{"compound": "TiNbN2", "space_group": "C2/m", "system": "+1.5% uniaxial strain along [010]", "method": "GGA-PBEsol", "volume [Å3/atom]": 10.0}
{"compound": "BiSbAs₂Cl₂", "space_group": "P6̄m2, no. 187", "method": "PBE+D3(BJ)", "volume [Å3/atom]": 23.5}
{"compound": "Fe₂Pt₃Ni₃", "space_group": "P4mm, no. 99", "system": "(001) in-plane biaxial strain of +1%", "method": "GGA-PBEsol", "strain along the (001) plane normal [%]": -1.275}
{"compound": "HfZrN₂", "space_group": "P4/mmm, no. 123", "method": "GGA-PBE", "volume [Å3/atom]": 11.8}
{"compound": "Cu₂ZnSnSSe₃", "space_group": "Cm, no. 8", "system": "(001) in-plane biaxial strain of +3%", "method": "HSE", "calculated VBM–CBM gap [eV]": 0.55, "observed": "Cu2ZnSn(S0.25Se0.75)4 (alloy, kesterite, I-4): optical gap 1.1 eV (film, solar cell absorber, S/(S+Se) ratio by EDS, external quantum efficiency)"}
{"compound": "TiRu2Al", "space_group": "P4/mmm", "method": "GGA-PBEsol", "lattice constant a [Å]": 3.021, "cell length c [Å]": 6.002, "density [g/cm3]": 8.395, "average nearest-neighbor distance [Å]": 2.607}
{"compound": "SnSiS₂Se₂", "system": "two-dimensional crystal, biaxially strained in plane by +1.2%", "method": "PBEsol+D3(BJ)", "remark": "doubtful", "electron affinity [eV]": 5.50}
{"compound": "CoNi₅Al₆", "space_group": "P2/m, no. 10", "system": "(001) in-plane biaxial strain of -0.8%", "method": "MACE-MPA-0 (machine-learned potential)", "total energy per atom referenced to zero strain [meV/atom]": 1.179, "mean in-plane stress σ_∥ (positive = tensile) [GPa]": -1.961}
{"compound": "Hf2TaC3", "space_group": "C2/m", "system": "C2/m order with 44% unlike pairs", "method": "GGA-PBEsol", "density of states N(E) averaged over approximately E_F ± 0.4 eV [states/eV per atom]": 0.226, "relative energy taking the C2/m atomic ordering with 50% unlike-species pairs as zero [meV/atom]": -7.403}
{"compound": "RuCu", "space_group": "P4/mmm, no. 123", "method": "GGA-PBE", "density of states N(E) averaged over approximately E_F ± 0.2 eV [states/eV per atom]": 1.474, "avg. Fermi velocity v_F [10⁵ m/s]": 3.565}
{"compound": "alpha-PbO2-type tin dioxide", "space_group": "Pbcn, no. 60", "system": "uniaxially strained by -2.25% along [100]", "method": "HSE03", "calculated VBM–CBM gap [eV]": 2.86, "observed": "SnO2 (Pbcn): band gap 3.74 eV (film, optical transmission)"}
{"compound": "Al₂PAs", "space_group": "Pmn2₁, no. 31", "system": "(001) in-plane biaxial strain of +0.8%", "method": "GGA-PBEsol", "lowest zone-center optical phonon frequency (negative if imaginary) [cm^-1]": 72.70, "relative permittivity ε_r (electronic contribution, averaged over directions)": 9.019, "direction-averaged n(0)": 3.003}
{"compound": "Nd₂O₃ (neodymium oxide)", "space_group": "P3̄m1, no. 164", "method": "GGA-PBEsol", "volume [Å3/atom]": 14.5, "observed": "Nd2O3 (P321): volume 15.35 Å³/atom (diffraction)"}
{"compound": "matlockite PbFCl", "system": "+3% biaxial strain in (001), no Poisson relaxation", "method": "DFT-LDA", "calculated lowest direct bandgap [eV]": 3.044, "observed": "unstrained PbFCl (P4/nmm): band gap 5.2 eV (single crystal, reflection spectroscopy)"}
{"compound": "SnSi₅C₆", "space_group": "R3, no. 146", "system": "uniaxially strained by -2.25% along [11̄00]", "method": "PBE+D3(BJ)", "calculated VBM–CBM gap [eV]": 2.23}
{"compound": "WSe3", "space_group": "P6/mmm", "method": "PET-OMAD-S (machine-learned potential)", "bulk elastic modulus [GPa]": 63}
{"compound": "YScO₃ (yttrium scandate)", "space_group": "R3̄c, no. 167", "system": "at 3 GPa", "method": "GGA-PBEsol", "calculated VBM–CBM gap [eV]": 3.78, "observed": "YScO3 (amorphous): band gap 6.0 eV (film)"}
{"compound": "In₃GaSe₄", "space_group": "Cmmm, no. 65", "system": "uniaxially strained by +3% along [001]", "method": "r²SCAN", "volume [Å3/atom]": 24.6}
{"compound": "Bi2RuFeO6", "space_group": "R3", "system": "-2% biaxial strain in the (0001) plane", "method": "GGA-PBE", "spin polarization near the Fermi level [%]": 35.33, "highest spin magnetic moment among all atomic sites [Bohr magnetons]": 3.565}
{"compound": "VPt2Se4Te2", "space_group": "P-3m1", "system": "at 6 GPa", "method": "DFT-LDA", "total magnetic moment per atom [Bohr magnetons per atom]": 0.17}
{"compound": "CrO₂ (chromium dioxide)", "space_group": "Pnma, no. 62", "system": "ferromagnetic configuration", "method": "r²SCAN", "density of states N(E) averaged over approximately E_F ± 0.4 eV [states/eV per atom]": 0.314, "spin polarization near the Fermi level [%]": 100, "highest spin magnetic moment among all atomic sites [Bohr magnetons]": 2.222}
{"compound": "Ti₂Zr₃O₁₀", "space_group": "R3̄m, no. 166", "system": "at 2 GPa", "method": "PW91", "hole effective mass (harmonic mean over directions) [m_0]": 0.721}
{"compound": "Ta₂MoSe₈", "space_group": "Cmmm, no. 65", "method": "GGA-PBEsol", "calculated VBM–CBM gap [eV]": 0.00}
{"compound": "Cs₂AgYCl₆", "space_group": "Fm3̄m, no. 225", "method": "GGA-PBEsol", "volume [Å3/atom]": 29.5}